Computed values

r²SCAN gives CuPdS$_{3}$Sb (P2$_{1}$2$_{1}$2$_{1}$) an electronic permittivity by r2SCAN of 17.29.
r²SCAN predicts that CuBe2GaTe4 (I-42m) has an electronic permittivity by r2SCAN of 8.68.
r²SCAN gives Na3SbO4 (P2/c) an electronic permittivity by r2SCAN of 3.01.
r²SCAN predicts that CsNdNb2O7 (Pmc21) has an electronic permittivity by r2SCAN of 4.19.
r²SCAN predicts that Mg5(PO4)3F (P63/m) has an electronic permittivity by r2SCAN of 2.63.
r²SCAN predicts that CuNaS$_{3}$Zr (Cmcm) has an electronic permittivity by r2SCAN of 7.80.
Experimentally, PbZr0.5Ti0.5O3 (perovskite, P4mm) has an electronic permittivity of 5.64 (film, spectroscopic ellipsometry). r²SCAN predicts that Pb$_{2}$ZrTiO$_{6}$ (PZT 50/50) (Fm-3m) has an electronic permittivity by r2SCAN of 6.76.
r²SCAN predicts that Sr3Hf2O7 (Cmc21) has an electronic permittivity by r2SCAN of 3.87.